First-principles data

When NaPb2 (P6/mmm) is calculated with r²SCAN, the volume per atom is 29.9 Å^3/atom.
When Pd5In4Ga (P4/mmm) (wavelength: 800, thickness: 10) is calculated with r²SCAN, the minimum principal-axis plasma energy ħω_p,min is 6.43 eV, the intermediate principal plasma energy normalized to the largest is 1, the reflectance (800 nm) is 86 %, the −ε′/ε″ (800 nm) is 2.82, the CIELAB L* is 74 and the a* value is 3.
When HgTl2 (I4/mmm) is calculated with r²SCAN, the magnetic moment per atom is 0.00 Bohr magnetons per atom.
When Na2HgSnS4 (I-42m) is calculated with r2SCAN, of the electrons alone, at long wavelengths, the real part of the refractive index is 2.155 and the double refraction is 0.307.
We ran HSE06 on Pd2InSb (Fm-3m) and found that its formation energy from the elements is -0.47 eV/atom.
When Mn2PdH (I-4m2) is calculated with r²SCAN, the volume per atom is 12.0 Å^3/atom.
When Cs2TlScI6 (Fm-3m) is calculated with r²SCAN, the magnetic moment per atom is 0.00 Bohr magnetons per atom.
When LuCuCd2Se4 (R3m) is calculated with r2SCAN+rVV10, the volume per atom is 25.1 Å^3/atom.
We ran GGA-PBE on NaZn2Ge2 (I4/mmm) and found that its formation energy from the elements is -0.10 eV/atom.
We ran phonons alone in r2SCAN, at 300 K on LiSn3 (I4/mmm) and found that its electron mean free path λ at 300 K (r2SCAN) is 4.1 nm.
When LiSrNi2N2 (Amm2) is calculated with r2SCAN+rVV10, the volume per atom is 14.9 Å^3/atom.
We ran GGA-PBEsol on CaZnGa (P-6m2) and found that its volume per atom is 20.4 Å^3/atom.
When Lu2NiIr (Fm-3m) is calculated with GGA-PBEsol, the crystallographic density Dx is 14.05 g/cm^3 and the D(EF) is 0.50 per eV per atom.
We ran r2SCAN, for the best-conducting or the mean polarisation on Pd2SbPo (P-6m2) and found that its lowest plasmon energy (best-conducting or mean polarization) is 14.15 eV.
We ran HSE06 on TlAgS (Pnma) and found that its computed E_gap is 1.07 eV.
When Bi2TeSe2 (R3m) is calculated with HSE06+D3, the volume per atom is 28.8 Å^3/atom. Measurements on Bi2TeSe2 (R-3m) find a volume of 29.43 Å³/atom (diffraction).
We ran HSE06 on RbSeO2F (Cc) and found that its computed direct band gap is 4.05 eV.
When ordered Sr0.5Ca0.5PbTe2 (P4/mmm) is calculated with r2SCAN, Reuss's bound at 300 K, the bulk modulus in the Reuss approximation at T = 300 K from the r2SCAN meta-GGA is 37 GPa.
When NiGeS (P213) is calculated with r²SCAN, the crystallographic density Dx is 6.11 g/cm^3, the E_compound − E_competing phases is 11 meV atom⁻¹ and the cohesive energy Ec is 4.22 eV/atom.
We ran GGA-PBEsol on Sb2SeS2 (P21/m) and found that its static dielectric constant κ is 76.6.
When Cs4GeBr3Cl3 (R3c) is calculated with r²SCAN, the formation energy from the elements is -1.79 eV/atom.
When delafossite silver indium oxide (R-3m) is calculated with r2SCAN+rVV10, the volume per atom is 14.6 Å^3/atom. Measurements on it find a volume of 14.63 Å³/atom (diffraction).
We ran GGA-PBE on CeCo2Be2B4 (Immm) and found that its formation energy from the elements is -0.32 eV/atom.
We ran r2SCAN+D4, from the Fermi surface on Li3Rh (P6/mmm) and found that its mean plasma energy ħω_p is 5.14 eV.
When Ba2HgO3 (P-6m2) is calculated with r2SCAN+rVV10, the min. optical phonon freq. is -16 cm^-1 and the highest optical phonon frequency for q → 0 including the nonanalytic term is 724 cm^-1.
When BiPaO4 (P4/mmm) is calculated with r2SCAN, of the electrons alone, at long wavelengths, the real part of the refractive index is 2.530 and the double refraction is 0.088.
When scandium oxychloride (Pmmn) is calculated with G₀W₀@r2SCAN, the computed direct–fundamental quasiparticle gap difference (G₀W₀, electron–hole interaction neglected) is 0.00 eV.
We ran r²SCAN on LiBa4N2F3 (C2/m) and found that its crystallographic density Dx is 4.88 g/cm^3, its E_compound − E_competing phases is 45 meV atom⁻¹ and its cohesive energy Ec is 4.36 eV/atom.
We ran r²SCAN on Ba2YAuO6 (Fm-3m) and found that its formation energy from the elements is -2.32 eV/atom.
When La2YTh (P4/mmm) is calculated with linear response in PBEsol, the electron-phonon coupling strength is 1.22.
When ScCrC2 (P63/mmc) is calculated with r²SCAN, the formation energy from the elements is -0.39 eV/atom.
We ran r²SCAN on half-Heusler HfPdSn and found that its B0 is 135 GPa.